First-principles data

Ti<sub>2</sub>CoNi intermetallic (Fm-3m) by DFT (r2SCAN) -> maximum atomic magnetic moment μ<sub>max</sub> 1.45 Bohr magnetons, saturation magnetic polarisation J<sub>s</sub> 0.05 T, magnitude of the spin polarisation of the Fermi-level density of states 2 %, E(lowest non-FM order) − E(FM) 57 meV per magnetic atom
Nd<sub>3</sub>RuO<sub>7</sub> (neodymium ruthenium oxide) (Amm2) by DFT (r2SCAN) (remark: 4f moments left out) -> maximum atomic magnetic moment μ<sub>max</sub> 1.52 Bohr magnetons, saturation magnetic polarisation J<sub>s</sub> 0.00 T, E(lowest non-FM order) − E(FM) -5.9 meV per magnetic atom [experiment: Nd3RuO7 (low-temperature monoclinic, P21/m): ordered moment = 2.86 μB (for Ru, 1.5 K, powder neutron diffraction)]
Ni4Ir3 (I4/mmm) by DFT (r2SCAN) (remark: the magnetic order is undecided) -> maximum atomic magnetic moment μ<sub>max</sub> 0.87 Bohr magnetons, saturation magnetic polarisation J<sub>s</sub> 0.00 T, magnitude of the spin polarisation of the Fermi-level density of states 0.00 %, E(lowest non-FM order) − E(FM) -4 meV per magnetic atom
monoclinic MoMnSr<sub>2</sub>O<sub>6</sub> by r2SCAN+U -> maximum atomic magnetic moment μ<sub>max</sub> 4.16 Bohr magnetons, saturation magnetic polarisation J<sub>s</sub> 0.00 T, E(lowest non-FM order) − E(FM) -14 meV per magnetic atom [experiment: ordered moment = 4.17 μB (for Mn, 1.8 K, neutron powder diffraction)]
Nd<sub>3</sub>CoP<sub>2</sub> (neodymium cobalt phosphide) (Pnma) by DFT (r2SCAN) (remark: 4f moments left out) -> maximum atomic magnetic moment μ<sub>max</sub> 0.76 Bohr magnetons, saturation magnetic polarisation J<sub>s</sub> 0.00 T, magnitude of the spin polarisation of the Fermi-level density of states 0.00 %, E(lowest non-FM order) − E(FM) -31 meV per magnetic atom
Cr<sub>3</sub>GeC (Cmcm) by DFT (r2SCAN) -> maximum atomic magnetic moment μ<sub>max</sub> 1.99 Bohr magnetons, saturation magnetic polarisation J<sub>s</sub> 0.00 T, magnitude of the spin polarisation of the Fermi-level density of states 0.00 %, E(lowest non-FM order) − E(FM) -115 meV per magnetic atom
Sc<sub>3</sub>N<sub>2</sub> (scandium nitride) (R-3m) by DFT (r2SCAN) -> maximum atomic magnetic moment μ<sub>max</sub> 0.12 Bohr magnetons, saturation magnetic polarisation J<sub>s</sub> 0.00 T, magnitude of the spin polarisation of the Fermi-level density of states 0.00 %, E(lowest non-FM order) − E(FM) -36.6 meV per magnetic atom
Fe<sub>3</sub>Ni<sub>13</sub> intermetallic (P-6m2) by DFT (r2SCAN) -> maximum atomic magnetic moment μ<sub>max</sub> 3.15 Bohr magnetons, saturation magnetic polarisation J<sub>s</sub> 1.24 T, magnitude of the spin polarisation of the Fermi-level density of states 64 %, E(lowest non-FM order) − E(FM) 35 meV per magnetic atom